Calculations on W$_3$Ge$_2$Si$_4$ [Fmm2] with MACE-MPA-0 (machine-learned potential) (remark: without LO-TO splitting) yield a top zone-centre optical mode of 373 1/cm.

With PBEsol, we obtain for TiNbCo4 [Pmma] (+1.6% biaxial strain in the (010) plane) a lattice strain Δd/d$_0$ of the (010) planes of -1.117 %.

Calculations on InCu$_7$O$_4$ [C2/m] with PBE yield a mean atomic volume of 14.6 A^3/atom.

When CaH2 (Pnma) is measured, the volume is 12.23 Å³/atom (293 K, diffraction). Calculations on CaH2 [Fm-3m] with PBEsol yield a mean atomic volume of 12.9 A^3/atom.

With PBE, we obtain for Hf$_2$ZrSiO$_8$ [Cm] a calculated density of 6.417 g/cm³, an avg. NN distance r$_{NN}$ of 1.895 angstrom, a lattice parameter a of 15.77 angstrom, a b-axis length of 3.213 angstrom, a lattice constant c of 6.173 angstrom and a conventional-cell β of 91.41 deg.

Calculations on a two-dimensional (2D) nanosheet of BiSb$_3$Se$_3$Te$_3$ with rVV10 (remark: doubtful) yield a conduction band minimum below the vacuum level of 4.78 eV.

With PBE+D3(BJ), we obtain for In2SbBi [P4mm] (-2.4% biaxial strain in the (110) plane) a lattice strain Δd/d$_0$ of the (110) planes of 2.657 %.

With PBEsol, we obtain for Zr$_2$PtNi [Amm2] (+1.5% biaxial strain in the (001) plane, other dimensions held) an avg. NN distance r$_{NN}$ of 2.719 angstrom, a shortest Ni–neighbor distance in the first coordination shell of 2.696 angstrom and a maximum first-shell bond length around nickel of 2.902 angstrom.

Calculations on GeSi$_2$ [P3m1] (-3% uniaxial strain along [0001], other dimensions held) with r2SCANh yield a computed band-gap energy of 0.91 eV.

Calculations on AuNiSeTe [R3m] (at 12 GPa) with PBEsol yield a mean atomic volume of 17.2 A^3/atom.

With PBE, we obtain for ScInN2 [P4/mmm] a computed min. direct gap of 0.524 eV.

Calculations on Pb$_2$BiNbO$_6$ [P4/mmm] with LAK yield a computed band-gap energy of 0.00 eV.

With PBEsol, we obtain for Pd$_2$CoNi [P$\bar{6}$m2] (on the lattice of Fe2CoNi) a ρλ perpendicular to the c-axis of 4.688 10⁻¹⁶ Ω m² and an out-of-plane (c-axis) ρλ product of 6.055 10⁻¹⁶ Ω m².

With SevenNet-l3i5 (machine-learned potential), we obtain for kieserite-type MgH2SeO5 [C2/c] a mean atomic volume of 11.3 A^3/atom.

With PBEsol, we obtain for CoVS$_4$ [Cmmm] a N(E) within ~0.2 eV of E$_F$ of 0.627 states/eV per atom.

With r2SCAN, we obtain for Mg$_2$YCSb [P4/mmm] a calculated density of 4.604 g/cm³, an avg. NN distance r$_{NN}$ of 2.457 angstrom, a lattice parameter a of 4.442 angstrom, a lattice constant c of 4.958 angstrom and an average nearest-neighbor distance at the 8-coordinate Sb site of 3.235 angstrom.

With PBEsol, we obtain for ordered W$_{1.5}$Mo$_{1.5}$BP [Amm2] (+2% biaxial strain in the (001) plane) a N(E) within ~0.2 eV of E$_F$ of 0.549 states/eV per atom, an E$_{strain}$ of 13.45 meV/atom and an average in-plane normal stress (+ tensile, − compressive) of 8.381 GPa.

With PBE, we obtain for ordered Zr$_{0.25}$Ti$_{0.75}$Si [Pmm2] (at 10 GPa) a N(E) within ~0.2 eV of E$_F$ of 0.550 states/eV per atom.

With rev-vdW-DF2, we obtain for AlBNP [Cm] a mean atomic volume of 12.8 A^3/atom.

With PBEsol, we obtain for HfCrSb2 [P-3m1] (+2% biaxial strain in the (0001) plane, other dimensions held) a net magnetization of 0.00 Bohr magnetons per atom.

Calculations on beta-Pd$_3$Mg [Pm$\bar{3}$m] with revPBE yield a mean atomic volume of 16.0 A^3/atom.

Calculations on TiCuAl$_2$ [Imm2] (+3% uniaxial strain along [010]) with EAM (force field) (remark: doubtful: it relaxed to a cell whose proportions differ from the given one's by over 8%) yield an E$_{strain}$ of 5.132 meV/atom and a uniaxial stress (tension positive) of 3.426 GPa.

With LAK, we obtain for ordered K$_{0.5}$Li$_{0.5}$BiO$_3$ [R3m] a N(E) within ~0.2 eV of E$_F$ of 1.055 states/eV per atom.

With PBE, we obtain for ordered Cd$_{0.5}$Zn$_{0.5}$S$_{0.5}$Se$_{0.5}$ [Pmm2] an enthalpy of formation of -0.68 eV atom⁻¹.

With PET-OMAD-S (machine-learned potential), we obtain for Sr$_3$P$_4$ [Fdd2] (+4.5% uniaxial strain along [001]) an E$_{strain}$ of 10.68 meV/atom and a uniaxial stress (tension positive) of 2.850 GPa.

With r2SCAN, we obtain for YTi2NbO8 [I-4] (remark: doubtful) a CBM effective mass of 1.70 m0.

Calculations on ordered InTe$_{0.5}$S$_{0.5}$ [Cm] with r2SCAN yield a computed band-gap energy of 1.07 eV.

In experiments on W (Im-3m), the volume is 15.85 Å³/atom (298 K, diffraction). With WC, we obtain for wolfram a mean atomic volume of 15.8 A^3/atom.

With PBEsol, we obtain for WMoGeSi3 [Amm2] a mean atomic volume of 13.7 A^3/atom.

In the lab, ZrO2 (P21/c) shows a volume of 11.88 Å³/atom (diffraction). Calculations on rutile-type zirconium oxide with PBEsol+U yield a mean atomic volume of 12.7 A^3/atom.

Calculations on SnF2 [P41212] (+2% biaxial strain in the (110) plane, other dimensions held) with CHGNet 0.3.0 (machine-learned potential) yield an E$_{strain}$ of 1.387 meV/atom and an average in-plane normal stress (+ tensile, − compressive) of 0.452 GPa.

With PBE+D3(BJ), we obtain for 2H-niobium(IV) sulfide (at 6 GPa) a N(E) within ~0.2 eV of E$_F$ of 0.833 states/eV per atom.